W2P3 (space group P-6m2) was studied in HSE12s, where its N(E) within ~0.2 eV of EF equals 0.178 states/eV per atom, its modulus of rigidity (Hill average) equals 113.8 GPa, its Young's modulus (Voigt–Reuss–Hill average) equals 289.3 GPa, its C11 equals 311.1 GPa, its C12 equals 96.41 GPa and its C13 equals 164.0 GPa.

Within r²SCAN, cubic calcium zirconium hexafluoride (space group Fm-3m) (under biaxial strain of +2.4% in the (001) plane, other dimensions fixed) is found to have an E_strain of 10.71 meV/atom and a direction-averaged in-plane stress σip (positive for tension) of 3.383 GPa.

Within HSE, CsInS2 (space group I-4m2) is found to have a calculated bandgap of 2.8 eV.

La4Se5S (space group P-1) was studied in GGA-PBEsol, where its effective mass of electrons equals 0.65 mₑ.

SrPdO3 (space group P6322) was studied in r²SCAN+D3(BJ) (remark: without LO-TO splitting), where its highest optical phonon frequency at Γ equals 621 cm-1.

Experimentally, unstrained PtTe (R-3m) has a volume of 22.65 Å³/atom (diffraction). PtTe (space group R-3m) ((0001) in-plane biaxial strain of -0.8%) was studied in rVV10, where its V/N equals 24 Å³/atom.

Li4RaSb2 (space group R-3m) (under biaxial strain of +1% in the (0001) plane, other dimensions fixed) was studied in revTPSS, where its E_strain equals 1.229 meV/atom and its direction-averaged in-plane stress σip (positive for tension) equals 0.763 GPa.

PdAu2InSb (space group P3m1) was studied in GGA-PBEsol, where its lowest ω_opt(Γ) (< 0 if imaginary) equals 55.49 cm-1.